Calculated properties

ZrNbCN [P2₁/m] by PBEsol -> formation energy -1.22 eV/atom
K2TeO4 [I4/mmm] by r²SCAN -> formation energy -1.54 eV/atom
delafossite AgAlO₂ [R-3m], at 6 GPa by PET-OMAD-S (machine-learned potential) -> volume 10.6 Å³/atom [experiment: AgAlO2 (P63/mmc) at ambient pressure: volume = 11.09 Å³/atom (diffraction)]
ZnSiN₂ [R-3m] by DD-r2SCANH -> calculated band gap 4.02 eV
Ga₂Al₃P₂Sb₃ [R3m], at 1.5 GPa by r2SCAN+SOC -> calculated band gap 0.61 eV
LaGdCo6B4 [P6/mmm] by WC (remark: doubtful: it includes the strain energy of another functional's geometry) -> energy of mixing from GdCo3B2 and LaCo3B2 in the P6/mmm structure 5.681 meV/atom
Ga₂Al₂P₃As [P3m1] by HSE06 -> calculated smallest direct gap 1.975 eV
hexagonal β-CuCNS by PET-OMAD-S (machine-learned potential) -> volume 16.6 Å³/atom [experiment: CuCNS (Pbca): volume = 16.53 Å³/atom (diffraction)]
L12 Fe₃Pt [Pm-3m], +3% biaxial strain in the (111) plane by SCAN -> magnetic moment 2.35 μB/atom [experiment: unstrained Fe3Pt (Cu3Au (L1_2) type, ordered, Pm-3m): saturation moment per atom = 2.2 μB (extrapolated to 0 K, magnetization)]
Ta₃S₂ [I4/mmm] by vdW-DF2 (remark: without LO-TO splitting) -> highest zone-center phonon 276 cm-1
NbWGeC₃ [P3m1] by WC (remark: doubtful: it includes the strain energy of another functional's geometry) -> formation energy 0.43 eV/atom
AcOH [R-3m] by r²SCAN -> static dielectric constant 13.7